crystal & symmetry & measured & functional & volume [Å³/atom] \\
\hline
trigonal InGaPAs & P3m1 & - & PBE & 25.3 \\
cubic Mg$_3$Sc & Pm$\bar{3}$m & - & PBE & 23.0 \\
ellisite (Tl3AsS3) & R3m & volume = 26.41 Å³/atom (diffraction) & WC & 25.5 \\
Fe3Ag & Pm-3m & - & PBE & 13.5 \\
cubic strontium hexaboride & Pm$\bar{3}$m & - & PBE & 10.5 \\
monoclinic Pd$_3$AgCu$_2$Sn$_2$ & Pm & - & WC & 15.7 \\
tetragonal Sr$_2$TiRuO$_6$ & P4/mmm & - & PBE & 12.3 \\
rhombohedral InGaO$_3$ & R$\bar{3}$ & InGaO3 (P63/mmc): volume = 11.42 Å³/atom (diffraction) & PBE & 11.5 \\
fcc nickel & - & volume = 10.94 Å³/atom (diffraction) & MEAM (force field) & 10.9 \\
Zr4CN3 & Pm-3m & - & PW91 & 12.4 \\
monoclinic Mg$_2$SnSiO$_6$ & Cc & - & SevenNet-l3i5 (machine-learned potential) & 11.6 \\
HfGeSi4N8 & I-4 & - & GFN1-xTB (tight binding) & 11.3 \\
M'-LuTaO4 & P2/c & volume = 11.92 Å³/atom (diffraction) & PBE & 12.3 \\
monoclinic In$_2$PAs & Cm & - & PBE & 28.2 \\
tetragonal YInV$_2$O$_8$ & I$\bar{4}$ & - & PBEsol & 11.3 \\
tetrataenite (FeNi) & - & volume = 11.49 Å³/atom (diffraction) & PBEsol & 10.8 \\
monoclinic magnesium metagermanate & C2/m & MgGeO3 (C2/c): volume = 10.88 Å³/atom (293 K, diffraction) & PBEsol & 11.0 \\
Pd7Se2 & P21/c & volume = 15.45 Å³/atom (diffraction) & SevenNet-0 (machine-learned potential) & 16.3 \\
monoclinic Al$_2$GaNb$_3$N$_8$ & Pm & - & SevenNet-l3i5 (machine-learned potential) & 13.9 \\
HfZrSe2Te2 & P2/m & - & PBE+D3(BJ) & 26.6 \\
monoclinic Ir$_3$Te$_5$Se & Cm & - & r2SCAN & 23.4 \\
cubic zinc sulfide & - & volume = 19.78 Å³/atom (diffraction) & PET-MAD-S 1.6 (machine-learned potential) & 19.6 \\
tetragonal InGaB$_2$N$_4$ & I$\bar{4}$ & - & PBEsol & 8.9 \\
cubic Fe$_3$Cu & Pm$\bar{3}$m & - & EAM (force field) & 12.0 \\
monoclinic GaAl$_5$PSb$_2$As$_3$ & Pm & - & PET-OMat-S (machine-learned potential) & 25.2 \\
Ti2SiGe & P-6m2 & - & PBEsol & 16.9 \\
monoclinic Fe$_3$CoPdNi & Cm & - & PBEsol & 11.6 \\
monoclinic Hf$_2$Se$_3$S & Cm & - & PBE+D3(BJ) & 23.6 \\
monoclinic SrCa$_5$ & C2/m & - & PET-OMat-S (machine-learned potential) & 44.1 \\
monoclinic InGaAlSb$_2$As & Pm & - & PBEsol & 28.6 \\
monoclinic indium oxide & C2/m & In2O3 (R-3c): volume = 12.61 Å³/atom (diffraction) & PET-OMat-S (machine-learned potential) & 13.8 \\
alpha-MoO3 & Pnma & volume = 12.68 Å³/atom (293 K, diffraction) & rev-vdW-DF2 & 12.8 \\